Calculated properties

In experiments on SnP2S6 (R3), a = 5.999, c = 19.424 Å (layered rhombohedral R3, hexagonal setting). rVV10 predicts that SnP2S6 [R3] has an a of 6.090 Å and a lattice constant c of 19.390 Å.
RPBE predicts that Na2ZnGe2S6 [Cc] (remark: it relaxed far from the starting structure) has an a of 7.696 Å, a unit-cell edge length b of 12.750 Å, a lattice constant c of 12.104 Å and a unit-cell angle β of 104.19 °.
Measurements on OsSb2 (Pnnm) find a = 5.912, c = 3.196 Å (on the paper's own axes). r2SCAN0 gives marcasite-type osmium diantimonide an a of 5.918 Å, a unit-cell edge length b of 6.672 Å and a lattice constant c of 3.206 Å.
As measured, Fe3Si (Fm-3m) has a = 5.655 Å (BiF3 type (D03)). DFT-r2SCAN predicts that triiron silicide (Fe3Si) [Fm-3m] has an a of 5.621 Å.
Experiment gives BaRuO3 (R-3m) a = 5.75, c = 21.6 Å (9R, ceramic). LAK gives 9R-barium ruthenium trioxide [R-3m] an a of 5.847 Å and a lattice constant c of 21.897 Å.
When CsOs2O6 (Fd-3m) is measured, a = 10.149 Å (β-pyrochlore). HSEsol predicts that beta-pyrochlore CsOs2O6 has an a of 10.070 Å.
In the lab, GdPt (Pnma) shows a = 7.164, b = 4.458, c = 5.574 Å (diffraction, on the paper's own axes). optB86b-vdW predicts that GdPt [Pnma] has an a of 7.102 Å, a unit-cell edge length b of 4.497 Å and a lattice constant c of 5.599 Å.
Experimentally, FeGe (P6/mmm) has a = 4.993, c = 4.053 Å (B35 (CoSn-type) kagome, single crystal, 270 K, synchrotron single-crystal XRD). vdW-DF3-opt2 gives kagome iron monogermanide an a of 4.932 Å and a lattice constant c of 4.016 Å.
Experimentally, MnAl2O4 (Fd-3m) has a = 8.258 Å (galaxite, spinel, 298 K, X-ray diffraction). r2SCAN+D4 predicts that manganese aluminum oxide spinel has an a of 8.174 Å.
Experiment gives Ta2NiS5 (Cmcm) a = 3.415, b = 12.146, c = 15.097 Å (orthorhombic, earlier experimental structure determination, on the paper's own axes). AM05 predicts that tantalum nickel sulfide (Ta2NiS5) [Cmcm] (remark: it relaxed far from the starting structure) has an a of 3.362 Å, a unit-cell edge length b of 20.704 Å and a lattice constant c of 14.979 Å.
In the lab, Ca2Ge (Pnma) shows a = 7.734, b = 4.834, c = 9.069 Å (diffraction, on the paper's own axes). HSE06+D3 gives Ca2Ge [Pnma] an a of 7.432 Å, a unit-cell edge length b of 4.774 Å and a lattice constant c of 8.888 Å.
Experimentally, AlP (F-43m) has a = 5.45 Å (300 K). PBE+D3 gives zinc-blende AlP [F-43m] an a of 5.453 Å.
Experiment gives VSe2 (P-3m1) a = 3.348, c = 6.122 Å (CdI2 type). r2SCAN+D4 predicts that 1T-vanadium(IV) selenide has an a of 3.409 Å and a lattice constant c of 6.182 Å.
Measurements on HoPO4 (I41/amd) find a = 6.882, c = 6.025 Å (tetragonal). RPBE gives zircon-type holmium orthophosphate an a of 7.036 Å and a lattice constant c of 6.066 Å.
In the lab, BaSnO3 (Pm-3m) shows a = 4.116 Å (cubic). DFT-PBE predicts that cubic barium tin oxide [Pm-3m] has an a of 4.176 Å.
When Fe (Im-3m) is measured, a = 2.86 Å. DFT-HSE06 gives bcc elemental iron [Im-3m] an a of 2.911 Å.
As measured, CsPbCl3 (Pm-3m) has a = 5.599 Å (cubic perovskite, above 47 C). B3LYP predicts that α-cesium lead trichloride has an a of 5.793 Å.
In experiments on Ni3S2 (R32), a = 5.74, c = 7.139 Å (heazlewoodite). DFT (LDA) predicts that nickel subsulphide (Ni3S2) [R32] has an a of 5.581 Å and a lattice constant c of 6.931 Å.
As measured, RbFeMo2O8 (P-3m1) has a = 5.69, c = 7.48 Å. PBE0 predicts that rubidium iron molybdate (RbFeMo2O8) [P-3m1] has an a of 5.695 Å and a lattice constant c of 7.700 Å.
Experimentally, Ni3B (Pnma) has a = 5.227, b = 6.613, c = 4.39 Å (powder XRD, on the paper's own axes). B3LYP gives trinickel boride (Ni3B) [Pnma] an a of 5.119 Å, a unit-cell edge length b of 6.724 Å and a lattice constant c of 4.427 Å.
Experimentally, Ba2GaSe4 (P21/c) has a = 13.239, b = 6.431, c = 20.643 Å (single crystal, single-crystal X-ray diffraction, on the paper's own axes). r2SCAN+rVV10 predicts that Ba2GaSe4 [P21/c] has an a of 13.229 Å, a unit-cell edge length b of 6.438 Å, a lattice constant c of 20.620 Å and a unit-cell angle β of 104.36 °.
In experiments on Sn (Fd-3m), a = 6.47 Å (alpha, 286 K). HSE06+D3 predicts that alpha-elemental tin has an a of 6.461 Å.
Measurements on Zr2Co (I4/mcm) find a = 6.367, c = 5.513 Å (CuAl2 type). DFT-r2SCAN gives Zr2Co [I4/mcm] an a of 6.307 Å and a lattice constant c of 5.568 Å.
As measured, ZrPd3 (P63/mmc) has a = 5.612, c = 9.235 Å. r2SCAN+rVV10 predicts that D024 ZrPd3 [P63/mmc] has an a of 5.621 Å and a lattice constant c of 9.244 Å.
Experiment gives Ag2WO4 (Fd-3m) a = 9.35 Å (powder). DFT-PBE gives γ-silver tungsten oxide an a of 9.483 Å.
When SbAs (R3m) is measured, a = 4.066, c = 10.889 Å (single crystal, 295 K, single-crystal X-ray diffraction). optB86b-vdW predicts that antimony arsenide (SbAs) [R3m] has an a of 4.082 Å and a lattice constant c of 10.835 Å.
As measured, TlPbI3 (Cmcm) has a = 4.625, b = 14.885, c = 11.857 Å (diffraction, on the paper's own axes). OFR2 gives TlPbI3 [Cmcm] an a of 4.585 Å, a unit-cell edge length b of 14.897 Å and a lattice constant c of 11.724 Å.
Experiment gives Ta3N5 (Cmcm) a = 3.893, b = 10.264, c = 10.264 Å (diffraction, on the paper's own axes). DFT-r2SCAN predicts that anosovite-type tritantalum pentanitride has an a of 3.874 Å, a unit-cell edge length b of 10.263 Å and a lattice constant c of 10.297 Å.
Experimentally, Tl4CdI6 (P4/mnc) has a = 9.231, c = 9.595 Å (293 K, diffraction). revPBE+D3 predicts that Tl4CdI6 [P4/mnc] has an a of 9.135 Å and a lattice constant c of 9.642 Å.
Measurements on Pd2Ga (Pnma) find a = 5.483, b = 4.056, c = 7.786 Å (295 K, diffraction, on the paper's own axes). DFT-r2SCAN gives Pd2Ga [Pnma] an a of 5.550 Å, a unit-cell edge length b of 4.056 Å and a lattice constant c of 7.804 Å.
r2SCANh gives Na2CdGe2S6 [Cc] an a of 7.340 Å, a unit-cell edge length b of 12.674 Å, a lattice constant c of 11.638 Å and a unit-cell angle β of 98.73 °.
Measurements on Pt2Ge (P-62m) find a = 6.67, c = 3.52 Å (C22). DFT-HSE06 predicts that Fe2P-type Pt2Ge has an a of 6.693 Å and a lattice constant c of 3.549 Å.